* La₃Au₂O [C2/c]: r²SCAN V/N 26.0 Å3/atom
* NaRuF5 [C2/c]: r²SCAN V/N 14.7 Å3/atom
* Rb₃K₄AgCl₈ [C2/m]: r2SCAN+rVV10 V/N 30.7 Å3/atom
* ScWMn [Imma]: r²SCAN V/N 16.9 Å3/atom
* CH₃NH₃InI₃ [Pm]: r2SCAN+rVV10 V/N 18.9 Å3/atom
* Cu₄Mg₂V₆O₂₁ [P1]: r2SCAN+U V/N 13.4 Å3/atom
* CaCm₂S₄ [I4̄2d]: r²SCAN V/N 21.9 Å3/atom
* CrNi₂Cu [P4/mmm]: r²SCAN V/N 11.2 Å3/atom
* SrEuZrTiO₆ [F4̄3m]: r²SCAN V/N 13.0 Å3/atom
* AgInSnTe4 [I-4]: r2SCAN+rVV10 V/N 34.1 Å3/atom
* AgCdRhF₆ [P4₂nm]: r²SCAN V/N 14.6 Å3/atom
* Mg₅ZrZn₆ [Cmmm]: r²SCAN V/N 17.5 Å3/atom
* V3Rh [Cmcm]: r²SCAN V/N 13.2 Å3/atom [measured: V3Rh (Pm-3n): volume 13.54 Å³/atom (diffraction)]
* Zr₂TiS₄ [C2/m]: r²SCAN V/N 19.4 Å3/atom
* La₂Pd₄GeAs₃ [P4̄m2]: r²SCAN V/N 19.6 Å3/atom
* Rb2Cu(CO3)2 [Fdd2]: r2SCAN+U V/N 15.5 Å3/atom